Simulation summary

Crystal & Space group & System & Functional & Remark & Result & lab value \\
\hline
TaV$_{2}$Co$_{6}$Ni$_{3}$ intermetallic & R-3m, no. 166 & - & DFT (r2SCAN) & doubtful & volume 11.3 Å³/atom & - \\
WMoSe$_{3}$Te & P3m1, no. 156 & neutral vacant Mo site (VMo) (next to 3 Se and 3 Te), supercell of 36 atoms & vdW-DF & doubtful & net spin moment of the cell 0.092 μB & - \\
rhombohedral K2Sn2O3 & R-3m & Bi substituting for Sn, 1 in 8 & hybrid DFT (HSE06) & - & calculated gap between filled and empty levels 0.000 eV; largest spin moment on one atom 0.275 μB & - \\
In$_{2}$Ga intermetallic & I4/mmm, no. 139 & (0 0 1) facet, t$_{film}$ = 18.9 Å & WC & - & work function 4.05 eV & - \\
Cu$_{3}$Ni intermetallic & Pm-3m, no. 221 & (1 1 1) facet, t$_{film}$ = 6.1 Å & r2SCAN+rVV10 & doubtful: it includes the strain energy of another functional's geometry & surface energy 2.01 J/m2 & - \\
wurtzite ZnTe & P63mc & (11-20) surface, 4.3 Å film & GLLB-SC & - & calculated smallest direct gap 4.452 eV & ZnTe (P63mc): optical gap = 3.13 eV (nanostructure, 1.5 nm, (11-20) face, UV-Vis absorption) \\
CuPt-ordered InGaSb$_{2}$ & - & neutral antisite Ga on the Sb sublattice (GaSb) (next to 1 Ga and 3 In), relative to the pure elements, supercell of 28 atoms & DFT-PBEsol & doubtful: it includes the strain energy of another functional's geometry & defect formation energy 1.11 eV & - \\
CaHfO$_{2}$F$_{2}$ & R3m, no. 160 & neutral vacant Hf site (VHf), supercell of 24 atoms & DFT (LDA) & - & mean outward shift of the defect site's first shell of neighbours 0.153 Å; largest shift of a host atom 0.507 Å & - \\
Ir2PdNiSi4 & Pm & - & DFT-PBE & - & lattice constant a 5.456 Å; lattice constant b 3.417 Å; lattice constant c 6.066 Å; density 9.720 g/cm³; mean distance to the nearest neighbour 2.395 Å; mean distance from Pd to its 10 nearest neighbours 2.646 Å & - \\
hafnium titanium silicide (HfTiSi$_{4}$) & F222, no. 22 & - & DFT-PBEsol & - & lattice constant a 4.891 Å; lattice constant b 8.376 Å; lattice constant c 8.683 Å & - \\
Y2CoGa8 & P4/mmm & In substituting for Ga (site 3 of 3), 6.25% In & DFT (LDA) & - & density of states within about 0.4 eV of the Fermi level 0.325 states/eV per atom & - \\
K$_{2}$TeO$_{3}$ & P-3, no. 147 & - & DFT-PBE & doubtful: it includes the strain energy of another functional's geometry & energy of formation -1.52 eV/atom & - \\
CaRuO3 & Pnma & (100) surface, 5.5 Å film & DFT-PBEsol & doubtful & surface energy 1.29 J/m2 & - \\
Ga$_{8}$Se$_{5}$S$_{3}$ & Cm, no. 8 & sheet, layer number N = 1 & HSE06@PBE & - & calculated smallest direct gap 3.114 eV & - \\
In$_{3}$Se$_{2}$S & Cm, no. 8 & - & rev-vdW-DF2 & - & volume 28.8 Å³/atom & - \\
Si5C2Ge3 & R3m & - & DFT-PBEsol & - & density of states within about 0.4 eV of the Fermi level 0.151 states/eV per atom & - \\
ordered In$_{0.2}$Ga$_{0.2}$Al$_{0.6}$As & Imm2, #44 & - & DFT-PBEsol & - & lattice constant a 4.070 Å; lattice constant b 4.073 Å; lattice constant c 28.77 Å; density 4.456 g/cm³; mean distance to the nearest neighbour 2.478 Å; shortest distance between two atoms 2.458 Å & - \\
CsRb$_{3}$Pd$_{2}$Bi$_{2}$As$_{2}$ & Amm2, no. 38 & - & DFT-PBE & - & mean electron mass 0.23 m_e & - \\
niobium tungsten oxide (NbWO$_{4}$) & P-6m2, no. 187 & Ta substitutional on Nb (TaNb), sublattice concentration 1/4 & r2SCAN+SOC & - & density of states within about 0.4 eV of the Fermi level 0.326 states/eV per atom & - \\
Si2GeSn & P3m1 & (11-20) surface, 10.3 Å film, hydrogen-capped & HSEsol & - & electron affinity 3.32 eV & - \\
lanthanum palladium antimonide (LaPd$_{2}$Sb$_{2}$) & P4/nmm, no. 129 & (1 0 0) facet, t$_{film}$ = 7.0 Å & DFT (r2SCAN) & doubtful: it includes the strain energy of another functional's geometry & surface energy 0.87 J/m2 & - \\
WMoS2Se2 & Cm & sheet, 1 layer & PBE+D3(BJ) & - & mean distance to the nearest neighbour 2.445 Å; height between the outermost atoms 3.397 Å; lattice constant a 3.224 Å; lattice constant b 5.570 Å & - \\
TiPt$_{2}$S$_{2}$Se$_{4}$ & P3m1, no. 156 & neutral vacant Ti site (VTi), relative to the pure elements, supercell of 36 atoms & PBE+D3(BJ) & - & defect formation energy 5.27 eV & - \\
Ti2NbN3 & I4/mmm & (001) surface, 19.4 Å film & DFT-PBE & - & density of states within about 0.2 eV of the Fermi level 0.447 states/eV per atom & - \\
Ge$_{2}$Sb$_{4}$Se$_{3}$Te$_{5}$ & Cm, no. 8 & sheet, layer number N = 1 & DFT (r2SCAN) & doubtful: it includes the strain energy of another functional's geometry & energy of formation -0.11 eV/atom & - \\
cobalt zirconium silicide (Co$_{2}$ZrSi$_{2}$) & I4/mmm, no. 139 & (1 0 0) facet, t$_{film}$ = 3.7 Å & DFT (LDA) & - & work function 4.88 eV & - \\
gallium aluminum arsenide (GaAlAs$_{2}$) & R3m, no. 160 & - & DFT-PBE & - & lattice constant a 4.068 Å; lattice constant c 39.82 Å & - \\
C & Fd-3m, no. 227 & (1 1 1) facet, 18.5 Å film with H-terminated surfaces & AM05 & - & ionization energy 3.30 eV & - \\
O3-NaCoO2 & R-3m & - & MACE-MPA-0 (machine-learned potential) & - & volume 10.0 Å³/atom & - \\
magnesium bismuth titanium sulfide (MgBi$_{2}$TiS$_{6}$) & R3, no. 146 & Zn substitutional on Bi (ZnBi) (site 2 of 2), sublattice concentration 1/6 & PBEsol0 & - & calculated gap between filled and empty levels 0.000 eV & - \\
Co$_{3}$NiGeSi$_{3}$ & Pm, no. 6 & - & DFT (r2SCAN) & doubtful: it includes the strain energy of another functional's geometry & energy of mixing from Ni4GeSi3 and Co4GeSi3 in the Pm structure 1.882 meV/atom & - \\
ε-Cu3Sn & Pmmn & (100) surface, 4.3 Å film & LDA (VWN) & - & density of states within about 0.2 eV of the Fermi level 0.525 states/eV per atom & - \\